Task: estimate the DFT (r2SCAN) result for trigonal Fe2CaSi2O8 [P-3c1].
Answer: magnetic moment 0.0 μB per atom

Task: estimate the PET-OMAD-S (machine-learned potential) result for cubic SnAg3 [Pm-3m].
Answer: bulk modulus 109 GPa

Task: estimate the DFT (PBEsol) result for trigonal Al2LaGe2 [P-3m1] (+1.5% biaxial strain in (0001), no Poisson relaxation).
Answer: theoretical band gap 0.0 eV
In experiments on unstrained Al2LaGe2 (P-3m1), the band gap is 0 eV (a metal, no gap).

Task: estimate the PBE+U result for orthorhombic Ni2Sc2Sr4O9 [Fmmm].
Answer: lattice constant a 8.114 Å, lattice constant b 8.349 Å and lattice constant c 15.37 Å